DFT results

| Compound | Space group | Functional | Result | measured |
|---|---|---|---|---|
| TiNbO2 | R-3m | r2SCAN | shear modulus G 112 GPa; elastic modulus (E) 292 GPa | - |
| Cs2CuVSe4 | Fddd | PBE | V/N 33.8 Å³ per atom | - |
| rhodium iridium oxide (RhIrO4) | P2/c, No. 13 | r2SCAN | V/N 10.4 Å³ per atom | - |
| scandium zirconium carbide (ScZrC2) | R-3m, No. 166 | r2SCAN | magnetization M 0.00 μB/atom | - |
| sodium manganese gold oxide (Na3Mn2AuO6) | C2/m, No. 12 | r2SCAN+U+rVV10 | magnetization M 0.00 μB/atom | - |
| titanium vanadium oxide (TiV2O7) | P2_1/m, No. 11 | r2SCAN+U | formation energy -2.49 eV atom⁻¹ | - |
| lead copper oxide (PbCuO3) | Cc, No. 9 | r2SCAN | maximum local moment m_max 0.63 Bohr magnetons; J_s 0.00 T; abs(P(E_F)) 0.0 %; energy gain of the FM state over the most stable alternative spin configuration -31 meV per magnetic atom | - |
| FeThSbN | P4/nmm, No. 129 | r2SCAN linear response | paramagnetic Curie temperature θ_p from linear-response theory -534 K | - |
| intermetallic Li4Ni3Cu9 | R32, No. 155 | r2SCAN | V/N 11.4 Å³ per atom | - |
| YPt4Cd | F-43m | r2SCAN | theoretical band gap E_g 0.00 eV | - |
| potassium calcium antimonide (KCaSb) | P4/nmm, No. 129 | r2SCANh | formation energy -1.01 eV atom⁻¹ | - |
| smithsonite (ZnCO3) | - | r2SCAN | V/N 9.3 Å³ per atom | volume = 9.39 Å³/atom (diffraction) |